Computed values

We ran DFT-r2SCAN on Zn$_2$NiPd [No. 47] and found that its calculated band gap E$_g$ is 0.00 eV.

We ran DFT-PBE on ordered Sn$_{0.5}$Ge$_{0.5}$C [No. 186] and found that its calculated band gap E$_g$ is 1.21 eV.

When a 2D sheet of Bi$_2$Te$_2$Se (two monolayers in the same orientation, tellurium above bismuth) is calculated with DFT-HSE06, the calculated band gap E$_g$ is 0.97 eV.

We ran AM05 on NaAgAu2O2 [Cmme] (2 + 2 superlattice) and found that its calculated band gap E$_g$ is 0.81 eV.

When ordered Sn$_{0.5}$Ge$_{0.5}$S$_{0.25}$Se$_{0.75}$ [No. 6] (superlattice with 2/2 periodicity) is calculated with LDA (VWN), the calculated band gap E$_g$ is 0.45 eV.

When a 2D sheet of CdBr$_2$ (cadmium bromide) (two monolayers in the same orientation, bromine above cadmium) is calculated with r2SCAN+D3(BJ), the calculated band gap E$_g$ is 3.75 eV.

When HfZrTaNbSe8 [Pm] (2 + 2 superlattice) is calculated with DFT (LDA), the calculated band gap E$_g$ is 0.00 eV.

We ran WC on YScO$_3$ (yttrium scandate) [No. 156] (superlattice with 1/1 periodicity) and found that its calculated band gap E$_g$ is 3.64 eV. As measured, YScO3 (amorphous) has a band gap of 6.0 eV (film).

When ordered ThNBr$_{0.5}$Cl$_{0.5}$ [No. 99] (superlattice with 1/1 periodicity) is calculated with DFT-r2SCAN, the calculated band gap E$_g$ is 2.91 eV.

We ran PW91 on ordered HfGe$_{0.5}$Si$_{0.5}$S [No. 115] and found that its calculated band gap E$_g$ is 0.00 eV.

When tetragonal BaO2 [I4/mmm] is calculated with GW (G0W0 from PBE), the calculated band gap E$_g$ is 3.92 eV.

When a sheet of Bi2S3 (two layers, turned 180°, S over Bi) is calculated with HSE06@PBE, the calculated band gap E$_g$ is 1.43 eV.

When ordered Al$_{0.5}$Ga$_{0.5}$P$_{0.75}$As$_{0.25}$ [No. 38] (superlattice with 1/1 periodicity) is calculated with DFT-PBE, the calculated band gap E$_g$ is 1.40 eV.

When W$_2$FeMnSi$_4$ [No. 25] (superlattice with 1/1 periodicity) is calculated with RPBE, the calculated band gap E$_g$ is 0.00 eV.

When SnZrS$_4$ [No. 10] is calculated with DFT-PBEsol, the calculated band gap E$_g$ is 0.00 eV.

When a 2D sheet of Bi$_2$Se$_2$Te (bilayer, parallel stacking, Se over Se) is calculated with vdW-DF-cx, the calculated band gap E$_g$ is 0.96 eV.

We ran optB88-vdW on Cu2ScGaO4 [P-6m2] (2 + 2 superlattice) and found that its calculated band gap E$_g$ is 1.08 eV.

We ran LDA (VWN) on a 2D sheet of Cd$_2$AsI and found that its calculated band gap E$_g$ is 0.18 eV.

We ran HSE06@PBE on ordered Cd$_{0.5}$Zn$_{0.5}$S$_{0.5}$Se$_{0.5}$ [No. 156] and found that its calculated band gap E$_g$ is 2.11 eV. When Cd0.5Zn0.5S0.5Se0.5 (wurtzite, P63mc) is measured, the band gap is 2.45 eV (film, 300 K, optical transmission).

When a 2D sheet of SbGaSe$_2$S (bilayer, parallel stacking, Se over Se) is calculated with r2SCAN+rVV10, the calculated band gap E$_g$ is 0.58 eV.

When a sheet of Tl2O (two layers, turned 180°, Tl over Tl) is calculated with HSE06@PBE, the calculated band gap E$_g$ is 1.11 eV.

When ordered LiAlPI$_{0.5}$Br$_{0.5}$ [No. 156] (superlattice with 2/2 periodicity) is calculated with DFT-PBE, the calculated band gap E$_g$ is 0.00 eV.

We ran HSE06@PBE on zinc blende aluminum nitride and found that its calculated band gap E$_g$ is 4.59 eV. In the lab, AlN (F-43m) shows a band gap of 5.34 eV (zinc blende, indirect).

We ran rSCAN on ordered Cd$_{0.5}$Hg$_{0.5}$Se [No. 156] (superlattice with 3/3 periodicity) (remark: doubtful: so small a gap may close between the k-points) and found that its calculated band gap E$_g$ is 0.03 eV.

We ran DFT-HSE06 on ordered Sr$_{0.5}$Ca$_{0.5}$ [No. 123] (superlattice with 1/1 periodicity) and found that its calculated band gap E$_g$ is 0.00 eV.

We ran DFT-r2SCAN on TiWC [P3m1] and found that its calculated band gap E$_g$ is 0.00 eV.

When MoNbCSi [No. 156] is calculated with DFT-r2SCAN, the calculated band gap E$_g$ is 0.00 eV.

When a sheet of CdInAlS4 (two layers, parallel, S over a deeper S) is calculated with r2SCAN+rVV10, the calculated band gap E$_g$ is 1.32 eV.

We ran PW91 on ZrC (zirconium carbide) [No. 194] and found that its calculated band gap E$_g$ is 0.00 eV.

When a sheet of InGaTe2 (two layers, turned 180°, Te over a hollow) is calculated with HSE06@PBE, the calculated band gap E$_g$ is 1.26 eV.

When SnCl4 [P2/c] is calculated with HSE06@PBE, the calculated band gap E$_g$ is 3.76 eV.

When LiBiTiSnO6 [R3] (1 + 1 superlattice) is calculated with DFT (LDA), the calculated band gap E$_g$ is 2.23 eV.